Q: What does DFT-LDA give for Ti2PtZn (P4mm)?
A: The average DOS within approximately ±0.2 eV of the Fermi level is 0.637 states/eV per atom and the mean carrier speed at the Fermi energy is 3.157 10⁵ m/s.

Q: What does r²SCAN give for NbN (I41md) (biaxially strained by -2.25% in the (001) plane)?
A: The ΔE vs. the undeformed cell is 29.89 meV/atom and the mean in-plane stress (negative in compression) is -20.00 GPa.

Task: estimate the PET-OMAD-S (machine-learned potential) result for YSc2Al3N6 (C2/m).
Answer: E_f -1.5 eV per atom

Task: estimate the GGA-PBEsol result for cubic SrSnO3 (-1% axial strain in the [111] direction).
Answer: ΔE vs. the undeformed cell 0.898 meV/atom and tension-positive uniaxial stress -2.156 GPa

Task: estimate the DFT-LDA result for fcc Co.
Answer: density ρ 9.690 g cm⁻³, mean nearest-neighbour (NN) spacing 2.426 Å, a-axis lattice constant 3.431 Å and average of the 12 shortest interatomic distances from the Co site 2.426 Å
When Co (Fm-3m) is measured, the density is 8.7 g/cm³ (β, 293 K) and a = 3.552 Å (β, fcc, 298 K).

Q: What does PBE+D3 give for ordered InSe0.5S0.5 (P63mc) (under an applied pressure of 4 GPa)?
A: The atomic volume is 26 A^3/atom.

Task: estimate the GGA-PBEsol result for Ba2ZrPbO6 (P4/mmm) (remark: doubtful).
Answer: harmonic mean of the directional hole effective masses 0.825 m_e

Q: What does SevenNet-0 (machine-learned potential) give for W5Ge3 (P63/mcm) (biaxially strained by -1% in the (10-10) plane)?
A: The ΔE vs. the undeformed cell is 0.503 meV/atom and the mean in-plane stress (negative in compression) is -2.276 GPa.

Task: estimate the PBE0@PBE result for a sheet of Mo3S4Te2 (-1.6% uniaxial strain along a shortest lattice vector).
Answer: theoretical E_gap 2.7 eV

Task: estimate the vdW-DF result for SnSi4C2Ge3 (R3m) (remark: doubtful: it includes the strain energy of another functional's geometry).
Answer: E_f 0.4 eV per atom

Task: estimate the GFN1-xTB (tight binding) result for GaAl5As6 (P3m1).
Answer: atomic volume 22 A^3/atom

Q: What does GGA-PBE give for Li2TaNbS6 (R3) (biaxially strained by -2% in the (0001) plane)?
A: The lowest ω_opt(Γ) (< 0 if imaginary) is 63.43 cm-1.

Task: estimate the GGA-PBEsol result for ZnSO4 (I-4).
Answer: εs 5

Q: What does HSE06@PBE give for BaFCl (F-43m)?
A: The theoretical smallest direct gap is 8.034 eV.

Task: estimate the GGA-PBEsol result for MgNd (P4/mmm) (biaxially strained by +1% in the (001) plane) (remark: doubtful: the cell may not be fully relaxed).
Answer: ΔE vs. the undeformed cell 0.960 meV/atom and mean in-plane stress (negative in compression) 0.605 GPa

Q: What does r²SCAN give for an ultrathin sheet of SnSSe (using the PtSSe cell parameters) (remark: doubtful)?
A: The ionization potential is 6.2 eV.

Q: What does TPSS give for IrGe (Pnma) (biaxially strained by -0.5% in the (001) plane)?
A: The average DOS within approximately ±0.2 eV of the Fermi level is 0.524 states/eV per atom, the ΔE vs. the undeformed cell is 0.563 meV/atom and the mean in-plane stress (negative in compression) is -1.269 GPa.

Q: What does r²SCAN give for InGaPAs (Pmm2) (remark: without LO-TO splitting)?
A: The highest Γ-point phonon frequency is 324 cm-1.

Task: estimate the DFT-LDA result for MgGeO2 (C2/m).
Answer: harmonic mean of the directional hole effective masses 0.684 m_e

Q: What does HSE06@PBE give for ZrSi2O6 (C2) (-1% uniaxial strain along [100])?
A: The theoretical smallest direct gap is 7.094 eV.

Task: estimate the GFN1-xTB (tight binding) result for CuPt-ordered In2PAs (R3m) (+1% uniaxial strain along [0001], other dimensions held).
Answer: lowest ω_opt(Γ) (< 0 if imaginary) 31.62 cm-1

Task: estimate the GGA-PBEsol result for InGa2AlO6 (R3) (+1.5% axial strain in the [0001] direction).
Answer: atomic volume 10 A^3/atom

Q: What does MACE-MPA-0 (machine-learned potential) give for Mg2PbZrO6 (Fm-3m)?
A: The lowest ω_opt(Γ) (< 0 if imaginary) is -297.2 cm-1.

Task: estimate the GGA-PBEsol result for KLaSi4 (Pmmm).
Answer: atomic volume 24 A^3/atom

Q: What does WC give for Sr2HfSnO6 (I4/m)?
A: The theoretical E_gap is 3.8 eV.

Q: What does PBE+D3(BJ) give for In2Te2S (R-3m)?
A: The atomic volume is 27 A^3/atom.

Task: estimate the GGA-PBE result for Si7C3Ge4 (R3m) (biaxially strained by -3% in the (0001) plane) (remark: doubtful).
Answer: ΔE vs. the undeformed cell 13.81 meV/atom

Task: estimate the GGA-PBEsol result for LaCo2P2 (I4/mmm) (using the LaCo2B2 cell parameters).
Answer: average DOS within approximately ±0.2 eV of the Fermi level 0.777 states/eV per atom

Task: estimate the GGA-PBEsol result for PbSi11 (P3m1).
Answer: atomic volume 21 A^3/atom

Q: What does GGA-PBEsol give for HfZr3O8 (Pmm2) (-1.6% uniaxial strain along [010])?
A: The theoretical E_gap is 4.1 eV.

Q: What does PET-OMat-S+D3(BJ) (machine-learned potential) give for GeS2 (Ibam) (biaxially strained by +2.4% in the (001) plane) (remark: doubtful: it relaxed to a cell whose proportions differ from the given one's by over 8%)?
A: The atomic volume is 27 A^3/atom.
In the lab, unstrained GeS2 (I-42d) shows a volume of 22.88 Å³/atom (diffraction).

Q: What does DFT-LDA give for SrPbZr2O6 (Pmm2) (biaxially strained by +1.6% in the (010) plane) (remark: doubtful)?
A: The harmonic mean of the directional hole effective masses is 1.855 m_e.